Simulation summary

PBEsol predicts that orthorhombic CuSn<sub>4</sub> (Ccce) has a Debye characteristic temperature from elastic data of 178.2 K. PBE predicts that orthorhombic AgAsISb (Pmc2<sub>1</sub>) has an average volume per atom of 30.7 Å3/atom. PBE+D3(BJ) gives hexagonal AlBNSb (P-6m2) (remark: doubtful) a wavenumber of the lowest-lying optical phonon at the Brillouin zone centre (negative if imaginary) of -255.4 cm⁻¹. PBEsol gives AlGaV2Se8 (C2) (+1.5% biaxial strain in the (001) plane, other dimensions held) a strain-induced change in total energy of 1.841 meV/atom and a mean in-plane normal stress in the tension-positive convention of 0.748 GPa. PBEsol gives LiYO2 (I41/amd) (on the lattice of LiInO2) (remark: doubtful) a direction-averaged hole mass m<sub>h</sub> (harmonic mean) of 0.749 m0. PET-OMat-S+D3(BJ) (machine-learned potential) predicts that hexagonal WS<sub>2</sub> (tungsten disulfide) (P6<sub>3</sub>/mmc) (+3.6% biaxial strain in the (0001) plane, other dimensions held) has a strain-induced change in total energy of 37.70 meV/atom and a mean in-plane normal stress in the tension-positive convention of 8.991 GPa. PBEsol predicts that cubic PbTiO3 (Pm-3m) has an average volume per atom of 12.1 Å3/atom. When PbTiO3 (P4mm) is measured, the volume is 12.63 Å³/atom (diffraction). PBE0 gives Pb2HfTiO6 (P4/mmm) a computed bandgap of 4.36 eV. GFN1-xTB (tight binding) gives trigonal ordered Si<sub>0.5</sub>Ge<sub>0.25</sub>Sn<sub>0.25</sub> (P3m1) (-1% biaxial strain in the (0001) plane) (remark: without LO-TO splitting) a highest Γ-point phonon frequency of 372 cm⁻¹. r²SCAN predicts that rhombohedral MoO<sub>6</sub>V<sub>3</sub> (R3) (+2.4% biaxial strain in the (0001) plane, other dimensions held) (remark: doubtful: the cells may be in different spin or electronic states, so their differences needn't come from the stated change) has a total magnetic moment per atom of 0.61 μ_B/atom. r²SCAN predicts that orthorhombic Ba<sub>3</sub>CoNbO<sub>7</sub> (Aea2) has a total magnetic moment per atom of 0.00 μ_B/atom. r²SCAN gives PdNi3Si4 (Pm) a density of electronic states g(E) within roughly 0.2 eV on either side of the Fermi level of 0.260 states/eV per atom.